Simulation summary

Formula	Symmetry	System	measured	Theory	Remark	Result
Mg₂PtCu	Fm3̄m	-	-	rSCAN	-	electronic density of states near the Fermi level (within about 0.2 eV) 0.296 states/eV per atom; mean magnitude of the group velocity on the Fermi surface 10.78 10⁵ m/s
Cu₂HgSnSTe₂Se	Cm	-	-	r2SCAN	-	⟨d_NN⟩ (Sn site, 4-fold coordination) 2.661 Å
beta-C₂H₂O₄	-	under 3 GPa pressure	C2H2O4 (P21/c) at ambient pressure: volume = 9.70 Å³/atom (228 K, diffraction)	MACE-MPA-0+D3(BJ) (machine-learned potential)	doubtful: it relaxed to a cell whose proportions differ from the given one's by over 8%	volume per atom 9.2 Å³/atom
Ti₄PAsBiSb	P2/m	+3% equibiaxial strain in (001)	-	HSE06	-	volume per atom 19.4 Å³/atom
AuCrO₂	R3̄m	-	-	PBEsol+SOC	not the ground state	total magnetic moment per atom 0.75 μB/atom
VRuCoPt	P-1	-	-	PBEsol	-	volume per atom 12.7 Å³/atom
YMo2Si2C	P4/mmm	-	-	SevenNet-l3i5 (machine-learned potential)	-	elastic constant C44 45.16 GPa; polycrystalline Poisson's ratio ν (Hill average) 0.347; polycrystalline longitudinal sound velocity 6.619 km s⁻¹; transverse sound velocity v_t of the polycrystalline aggregate 3.206 km s⁻¹; θ_D from elastic constants 429.4 K
Cs2CoS2F	P-3m1	-	-	PBEsol	-	θ_D from elastic constants 291.3 K
Sc₂ZrNbGe₂	P4̄m2	-	-	HSE06	-	electronic density of states near the Fermi level (within about 0.2 eV) 0.524 states/eV per atom; G_Hill 57.70 GPa; Young's modulus E in the Hill approximation 147.3 GPa; elastic constant C11 148.5 GPa; elastic constant C12 105.5 GPa; elastic constant C13 63.20 GPa
wurtzite ZnO	P63mc	-3% biaxial strain in the (10-10) plane	unstrained ZnO (P63mc): volume = 11.90 Å³/atom (298 K, diffraction)	LDA	-	volume per atom 11.2 Å³/atom
Cs₂AuBr	P4/mmm	-	-	PBEsol	-	static dielectric constant 8.4
CuSbS	Pmn21	-	-	MACE-MPA-0 (machine-learned potential)	-	ΔE_f -0.11 eV per atom